Formula, Space group, System, Functional, Remark, Result, expt.
CdAl₄Sb₄Te, R3m, -, HSE, -, calculated VBM–CBM gap 1.86 eV, -
tetragonal HfO₂, -, uniaxial strain ε = +0.8% along [110], r²SCAN, -, average volume per atom 11.0 Å3/atom, unstrained HfO2 (P21/c): volume = 11.53 Å³/atom (diffraction)
MgZrN2, P3m1, -, r²SCAN, -, E_f -1.52 eV atom⁻¹, -
BaSrCa₄P₄, C2/m, -, evGW@r2SCAN, -, calculated VBM–CBM gap 2.90 eV, -
HgO, P3₂21, -, PBEsol+D3, -, conduction-band effective mass 1.80 m0, -
MgIn₂GeN₄, Pmm2, -, r²SCAN, -, E_f -0.13 eV atom⁻¹, -
Cu₃Ni₂AgIn₂, R3m, -, r2SCAN+rVV10, doubtful: it includes the strain energy of another functional's geometry, E_f 0.07 eV atom⁻¹, -
C2H3AuClN, P21/m, -, rev-vdW-DF2, -, median optical excitation energy 7.707 eV, -
CsSnSb, P6₃mc, -, vdW-DF-C09, -, bulk modulus K 25 GPa, -
Ga₂AsSb, R3m, (101̄0)-plane biaxial strain: +2%, GGA-PBEsol, -, density of states within about 0.2 eV of the Fermi energy 0.037 states/eV per atom; E_strained − E_unstrained 6.988 meV/atom; average in-plane stress (σ_xx + σ_yy)/2 (tensile > 0) 2.247 GPa, -
TaCo, Pm-3m, -1% biaxial strain in the (001) plane, GGA-PBEsol, not the ground state; doubtful, magnetocrystalline anisotropy energy E_MCA (positive favors an easy axis) 0.262 meV/atom; average in-plane stress (σ_xx + σ_yy)/2 (tensile > 0) 0.923 GPa, -
Ag₃TeS₃F, R3m, -, r²SCAN, -, average volume per atom 23.7 Å3/atom, -